Task: estimate the r²SCAN+U result for monoclinic WAlCa$_2$O$_6$ in P2$_1$/c, #14.
Answer: 46 component of the elastic stiffness tensor in Voigt notation 5.5 GPa

Task: estimate the r²SCAN result for rhombohedral Ag$_4$Te$_3$S$_8$ in R$\bar{3}$m, #166.
Answer: d$_{NN}$(Ag–S) 2.44 angstrom, d$_{NN}$(Te–S) 2.69 angstrom and nearest-neighbour spacing d(Ag–Ag) 2.72 angstrom

Q: What does r²SCAN give for monoclinic GaAuMg$_3$ in C2/m, #12?
A: The nearest-neighbour spacing d(Ga–Ga) is 2.56 angstrom and the d$_{NN}$(Mg–Au) is 2.66 angstrom.

Q: What does r²SCAN+rVV10 give for tetragonal Bi$_2$Ca in I4$_1$/amd, #141?
A: The nearest-neighbour spacing d(Bi–Bi) is 3.18 angstrom and the d$_{NN}$(Ca–Bi) is 3.33 angstrom.

Task: estimate the r²SCAN result for orthorhombic Cu$_4$ErBa$_2$O$_8$ in Cmmm, #65.
Answer: ω$_p$ 2.41 eV, v$_F$,rms 4.48 ×10⁵ m/s, ρ·λ 39.4 ×10⁻¹⁶ Ω m², lowest Drude plasma frequency 0.54 eV, ħω_p (max) 3.98 eV and figure of merit ρλ along the optimal transport axis 14.9 ×10⁻¹⁶ Ω m²

In the lab, RuSr2O4 (I4/mmm) shows a plasma energy of 3.4 eV (in the basal plane, 290 K, reflectivity and ellipsometry).
Q: What does r²SCAN give for layered perovskite RuSr$_2$O$_4$?
A: The bare conduction-electron plasma energy E$_p$ is 2.50 eV, the lowest principal unscreened plasma frequency is 0.52 eV, the lowest plasmon energy is 1.34 eV, the transparency bandwidth above the plasmon resonance is 0.86 eV, the total solar absorptance of an opaque surface is 73 % and the T$_{vis}$ of a 10 nm film is 82 %.

Task: estimate the r²SCAN result for kappa-Mo$_4$Hf$_9$As.
Answer: shear elastic modulus 63.4 GPa, Young's modulus of elasticity 166 GPa, lateral contraction ratio ν 0.31, calculated density 12.2 g/cm³, bulk modulus B 143 GPa and Ranganathan–Ostoja-Starzewski anisotropy index 0.12

Task: estimate the r²SCAN result for cubic CuPd$_3$ in Pm$\bar{3}$m, #221.
Answer: reflectivity at 450 nm 65 %, reflectivity at 550 nm 68 %, reflectivity at 633 nm 69 % and reflectivity at 650 nm 70 %